DFT results

- hexagonal close-packed vanadium: SCAN calculated band gap 0.0 eV; vs experiment: V (Im-3m): band gap = 0 eV (a metal, no gap)
- S8TiWZr2 in No. 12: HSE06 hybrid DFT calculated band gap 0.0 eV
- α-tin monosulfide in No. 62, biaxial ε_∥ = -1.5%, (001) plane: CAM-B3LYP calculated band gap 3.8 eV; vs experiment: unstrained SnS (Pnma): band gap = 1.09 eV (300 K, indirect)
- chalcopyrite silver aluminum selenide, at p = 1.5 GPa: PBEsol+D3(BJ) calculated band gap 1.2 eV; vs experiment: AgAlSe2 (I-42d) at ambient pressure: band gap = 2.55 eV
- Rn in P63/mmc, at 3 GPa: HSE12s calculated band gap 5.8 eV
- Al2WZn in No. 119, at p = 10 GPa: r2SCAN meta-GGA calculated band gap 0.0 eV
- Cu2HfS4Zn in No. 121, ε_biax = +1.6% in the (001) plane, all other strains zero: mTASK calculated band gap 1.8 eV
- zinc-blende gallium antimonide, biaxial ε_∥ = +3%, (110) plane: DFT (PBEsol) calculated band gap 0.0 eV; vs experiment: unstrained GaSb (zincblende, F-43m): band gap = 0.81 eV (4 K)
- InAlPAs in Pmm2, +0.75% uniaxial strain along [001]: M05 calculated band gap 2.4 eV
- BaNi3 in No. 166, ε_[0001] = -1%, uniaxial: DFT-LDA calculated band gap 0.0 eV
- Co3Ni2Pt in No. 123: HSE06 hybrid DFT (remark: doubtful: it relaxed to a cell whose proportions differ from the given one's by over 8%) calculated band gap 0.0 eV
- Cd3MgSe6Zn2 in No. 156, biaxial ε_∥ = +0.8%, (11-20) plane: DD-r2SCANH calculated band gap 2.2 eV
- Ca2GeSnTe4 in No. 10: B3LYP calculated band gap 2.1 eV
- AlCOY in No. 166: optB86b-vdW calculated band gap 0.6 eV
- CaLaPd2As2 in C2/m: r2SCAN+SOC calculated band gap 0.0 eV
- LiNbO6Sc2 in No. 146: r2SCAN+D3(BJ)-ATM calculated band gap 4.3 eV
- TiSnPtS6 in P3m1: LC-ωPBE calculated band gap 5.4 eV
- Cl4NaOTa in No. 5, biaxial ε_∥ = -1.6%, (100) plane: HSE06+D3(BJ) calculated band gap 4.0 eV
- wurtzite zinc oxide in No. 186, ε_[1-100] = -1%, uniaxial: r2SCAN meta-GGA calculated band gap 1.2 eV; vs experiment: unstrained ZnO (P63mc): band gap = 3.2 eV (300 K)
- Cl6LuNa3 in No. 146: WC calculated band gap 5.5 eV
- LiSSeTl in No. 9: DFT (PBEsol) calculated band gap 0.9 eV
- Cd2HgTe4Zn in No. 6: HSE06 hybrid DFT calculated band gap 1.1 eV
- beryllium selenide (BeSe) in No. 129, ε_[100] = +0.5%, uniaxial: HISS calculated band gap 3.9 eV; vs experiment: unstrained BeSe (adamantine, F-43m): band gap = 4.3 eV (300 K)
- Br5Cs2ITh in No. 107, ε_[100] = -1.6%, uniaxial: DFT (PBEsol) calculated band gap 3.6 eV